First-principles data

Formula	experiment	Theory	Volume per atom [A^3/atom]
alpha-dysprosium sesquisulfide	volume 21.40 Å³/atom (diffraction)	GGA-PBE	22